DFT results

compound  symmetry  system  method  remark  result  experiment
ZnSb2O4  Pnma, No. 62  -  r²SCAN+rVV10  -  weighted surface energy γ̄ (Wulff shape) 0.49 J/m^2; area fraction of the dominant facet family in the Wulff shape 49 %; equilibrium morphology flatness 1.05; equilibrium crystal shape (ECS) elongation 2.1; 5 nm particle formation energy -1.409 eV atom⁻¹  -
Bi3Li8K4Sb  Pm-3m, No. 221  -  HSE  -  calculated band gap E_g 1.46 eV  -
V2Sc3Si3  P6_3/mcm, No. 193  -  r²SCAN  -  average energy of a set of vacancies 2.50 eV  -
PrCsF4  R-3m, No. 166  -  HSE  4f levels left out  calculated smallest direct band-gap energy E_g,dir 8.76 eV  -
TaNa3S4  P-42_1c, No. 114  -  r²SCAN  -  formation energy from the elements -1.33 eV atom⁻¹  -
Ca2Li3PN4  C2/m, No. 12  -  HSEsol  -  calculated band gap E_g 3.14 eV  -
CuV24B35  Amm2, No. 38  no spin  r²SCAN  -  crystal density 5.51 g cm⁻³; cohesion energy 6.34 eV atom⁻¹; density of states at the Fermi energy 0.413 per eV per atom  -
Y2KAsTe2  P-3m1, No. 164  -  r²SCAN+rVV10  -  calculated band gap E_g 0.57 eV  -
GaCuSrBaO3Se  P4/nmm, No. 129  (001) facet  r²SCAN+rVV10  -  depth of the valence band maximum below the vacuum level in semilocal DFT 1.77 eV; semilocal EA 0.89 eV  -
Hf3UC4  Cmmm, No. 65  (100) facet  r²SCAN  -  surface energy γ 1.76 J/m^2  -
Bi3LuO6  C222, No. 21  -  r²SCAN+U  -  magnetization M 0.00 μB/atom  -
BaAl2Te4  P4/nbm  -  r²SCAN+rVV10  -  cell volume per atom 35.0 Å3/atom  volume 34.77 Å³/atom (diffraction)
RuCu16Si7O24  P1, No. 1  -  B3LYP  -  crystal density 4.18 g cm⁻³  -
LaThGeSi3  Imm2  -  HSE  -  cell volume per atom 21.5 Å3/atom  -
HfSm2N3  Immm, No. 71  -  r²SCAN  -  incompressibility 153 GPa  -
Be2GeSiN4  I-4, No. 82  (100) facet  r²SCAN  -  surface energy γ 3.76 J/m^2  -